CuAu3Mg2 (#65) was studied in r2SCAN, where its formation energy equals -0.44 eV atom⁻¹.
Within PBEsol, a neutral In vacancy in La10In3Sb3 (P-62m) (32-atom cell) is found to have a DOS within ~0.4 eV of EF of 1.185 states/eV per atom.
Tl-site Cd (site 2 of 2) in Tl2ScLaSe4 (#10) (sublattice concentration 1/8) was studied in mBJ, where its net spin magnetic moment per cell equals 1 μB and its maximum local spin moment equals 0.262 μB.
Within PET-OMat-S (machine-learned potential), LaPdZn2Si (Imm2) is found to have a formation energy of -0.62 eV atom⁻¹.
CrTa2Se6 (#12) was studied in HSE06, where its DOS within ~0.2 eV of EF equals 0.222 states/eV per atom, its spin polarization near EF equals -45.06 % and its maximum local spin moment equals 3.034 μB.
Within r2SCAN, CrAsSe (#198) is found to have a magnetic moment per atom of 1.00 μ_B/atom.
Mn2La3N5 (#71) was studied in HSE12s (remark: not the ground state), where its magnetic moment per atom equals 0.80 μ_B/atom.
Within PET-OMat-S (machine-learned potential), BiAg5Mg4 (#123) is found to have a bulk modulus B of 59 GPa.
Hf3ZnO (Cmcm) was studied in r2SCAN, where its Debye temperature ΘD from the average sound velocity equals 350.0 K.
A neutral vacant C site (site 1 of 3) in Cr2Ti6C3N5 (#1) (simulation box of 32 atoms) was studied in r2SCAN, where its DOS within ~0.4 eV of EF equals 0.311 states/eV per atom, its spin polarization near EF equals -9.18 %, its net spin magnetic moment per cell equals 8.966 μB and its maximum local spin moment equals 2.465 μB.
Within r2SCAN, a neutral vacant Bi site (6-fold site) in graţianite (Bi2MnS4) (28-atom supercell, elemental reference states) (remark: not the ground state) is found to have an E_f of 2.46 eV.
Within HISS, the (100) surface of CsAlCl4 (Pnma) (17.5 Å film) is found to have a computed energy band gap of 7.32 eV.
Within HSE06, the (11-20) surface of IrRh2Ni2Al5 (R3m) (8.3 Å film) is found to have a workfunction of 5.01 eV.
Within r2SCAN+SOC, V substituting for W (next to 2 S and 4 Se) in TaW3S5Se3 (Pm) (1 in 6) is found to have a DOS within ~0.4 eV of EF of 0.259 states/eV per atom.
Within r2SCAN, ordered Rb0.5K0.5N2 (#12) is found to have a DOS within ~0.2 eV of EF of 0.579 states/eV per atom.
Within HISS, the (101) facet of CuScOS (#129) (t_film = 9.9 Å) (remark: doubtful: the cells may differ in a second way, such as a distortion that only some of them made, so their differences needn't come from the stated change) is found to have a computed energy band gap of 2.59 eV.
Within LDA, a neutral P vacancy in NaGeP (R3m) (48-atom cell) (remark: doubtful) is found to have a net spin magnetic moment per cell of 0.497 μB and a maximum local spin moment of 0.088 μB.
Within rVV10, Sn-site Li (3-fold site) in Sn3O4 (tritin tetroxide) (#14) (with 16.7% lithium) is found to have a computed maximum bandgap in the neighbourhood of the Fermi energy of 1.625 eV and a computed energy separation between the highest filled and lowest empty states of 0.000 eV. In experiments on Sn3O4 (P21/c), the band gap is 2.46 eV (powder, nanostructure, UV-vis diffuse reflectance).
Within r2SCAN, the (11-20) facet of MoCsTeO6 (#149) (t_film = 10.7 Å) is found to have a conduction band minimum below the vacuum level of 4.47 eV.
Within r2SCAN, the (0001) facet of In7Mg2 (#162) (t_film = 7.3 Å) is found to have a mean nearest-neighbour (NN) spacing of 3.266 Å, a separation of the film's two opposite outermost atomic planes of 5.240 Å and a shortest interatomic distance of 3.250 Å.
Within HSE06, the (11-20) surface of HfTaB4 (P6/mmm) (9.3 Å film) is found to have a computed energy band gap of 0.00 eV.
Within LDA, the (110) facet of MgSrBa2 (#99) (t_film = 12.0 Å) (remark: doubtful: it includes the strain energy of another functional's geometry) is found to have a surface energy of 0.58 J/m^2.
A sheet of ZrSe3 (zirconium triselenide) (#11) (1-layer) was studied in LDA, where its ionization potential (IP) equals 5.45 eV.
Within PBEsol, the (010) facet of SnY4Te4 (#12) (t_film = 6.4 Å) is found to have a workfunction of 3.95 eV.